MoMnF5 (molybdenum manganese fluoride) (C2/c, No. 15) | DFT (r2SCAN) | lattice parameter a: 8.813 angstrom | b: 6.563 angstrom | cell length c: 7.633 angstrom | crystal density: 4.070 g/cm^3 | mean nearest-neighbour distance: 2.033 angstrom | ∠(a, c) of the conventional cell: 114.7 °
Na4HgP2 (R-3m), -0.75% uniaxial strain along [0001] | PET-OMat-S+D3(BJ) (machine-learned potential) | cell volume per atom: 25.0 Å3/atom; vs experiment: unstrained Na4HgP2 (R-3m): volume 26.32 Å³/atom (diffraction)
PbTi3O7 (lead titanium oxide) (P2_1/m, No. 11), uniaxially strained by -1% along [100] | hybrid DFT (HSE06) | calculated direct gap E_g,dir: 3.639 eV
AuBiTe (gold bismuth telluride) (C2/c, No. 15), in the AuSbTe lattice | hybrid DFT (HSE06) | mean nearest-neighbour distance: 2.743 angstrom | average distance from the Bi site to its 4 nearest neighbors: 2.934 angstrom
WCo4Ti5 (P4/mmm) | MS-PBEl (remark: doubtful: the cells may be in different spin or electronic states, so their differences needn't come from the stated change) | average DOS within approximately ±0.2 eV of the Fermi level: 1.001 states/eV per atom
La4Pt2Pd2As3P (C2, No. 5), +2% (001) biaxial strain | DFT (r2SCAN) | distance from arsenic to the furthest atom in its first coordination sphere: 2.612 angstrom | lattice strain Δd/d_0 of the (001) planes: -1.619 %
Ti2TaVN2 (titanium tantalum vanadium nitride) (P4mm, No. 99), -1.5% (100) biaxial strain | hybrid DFT (HSE06) | average DOS within approximately ±0.2 eV of the Fermi level: 0.273 states/eV per atom
Co8Ni intermetallic (I4/mmm, No. 139) | r2SCAN+rVV10 | average DOS within approximately ±0.2 eV of the Fermi level: 0.774 states/eV per atom | spin polarisation in the vicinity of the Fermi level: -68.48 % | maximum spin magnetic moment on a single atom: 1.928 μ_B